SnGe5Se3Te2S in Cm
functional: PET-OMat-S (machine-learned potential)
average volume per atom: 26.0 Å3/atom

monoclinic HgIn2PbCl4 in C2/m, no. 12
functional: PET-OMat-S (machine-learned potential)
average volume per atom: 32.4 Å3/atom

B1 aluminum nitride
functional: r2SCAN meta-GGA
average volume per atom: 8.2 Å3/atom
measured: AlN (P63mc): volume = 10.43 Å³/atom (diffraction)

rhombohedral ordered Mg0.4Cd0.2Zn0.4Se in R3m, no. 160
functional: DFT (PBEsol)
average volume per atom: 25.0 Å3/atom